- NaYS2 [R-3m]: HSE06@PBE calculated energy gap 3.3 eV; vs observed: NaYS2 (R-3m): band gap 4.01 eV (doped, band edge in photoluminescence excitation)
- α-Sn [Fd-3m]: SCAN average volume per atom 35 Å³/atom; vs observed: volume 34.19 Å³/atom (diffraction)
- RbVMnO6 [Imma]: HSEsol net magnetic moment μ 0.1 Bohr magnetons per atom
- Y2MgZrO6 [P21/c], in the Y2CdZrO6 lattice: PBE m_h* (harmonic average over directions) 1.364 m0
- wurtzite GaN [P63mc], (10-10) in-plane biaxial strain of +0.8%: PBE c lattice constant 5.286 angstrom, volumetric mass density 5.842 g/cc, average nearest-neighbor distance 1.971 angstrom, distance from gallium to the closest atom in its first coordination shell 1.971 angstrom, maximum distance from Ga to its first-shell neighbors 1.987 angstrom, lattice strain perpendicular to the (10-10) planes -0.461 %; vs observed: GaN (wurtzite, P63mc): a = 3.189, c = 5.186 Å (single crystal, 5e+19 carriers per cm³, 298 K, high-pressure grown platelets); unstrained GaN (P63mc): density 6.15 g/cm³ (298 K)
- ordered Si0.5Ge2.5P4 [Pm], at p = 3 GPa: r2SCAN average volume per atom 22 Å³/atom
- CoCu3 [Pm-3m]: EAM (force field) frequency of the lowest Γ-point optical mode (negative values denote imaginary frequencies) 178.8 1/cm
- Li2FeV3O8 [Cmc21]: PBE+U lattice parameter along the a axis 5.979 angstrom, length of lattice vector b 10.14 angstrom, c lattice constant 9.601 angstrom